First-principles data

HSE06 hybrid DFT run on thortveitite-type Lu2O7Si2, under biaxial strain of +3% in the (100) plane, other dimensions fixed finished: computed bandgap energy = 6.3 eV [measured: unstrained Lu2O7Si2 (C2/m): optical gap 7.15 eV (10 K, exciton peak in synchrotron VUV luminescence excitation)]
HSE06 hybrid DFT run on CoGaNi2 (space group No. 123), ε_[001] = -2%, uniaxial finished: computed bandgap energy = 0.0 eV
HSE06 hybrid DFT run on ordered Mg0.5Zn0.5Se (space group No. 166), (0001) biaxial strain, ε = -1% finished: computed bandgap energy = 1.2 eV
HISS+SOC run on Al3Ba2Si (space group No. 187) finished: computed bandgap energy = 0.0 eV
DFT-LDA run on As2CaMn2 (space group No. 164), (0001) biaxial strain, ε = +1% (remark: not the ground state) finished: computed bandgap energy = 0.0 eV
DFT (PBEsol) run on N2SiTi3 (space group No. 194) finished: computed bandgap energy = 0.0 eV
HSE06 hybrid DFT run on Se6TaTiZr (space group No. 156) finished: computed bandgap energy = 0.0 eV
HSE06 hybrid DFT run on CaLiS3Y (space group No. 12) finished: computed bandgap energy = 2.5 eV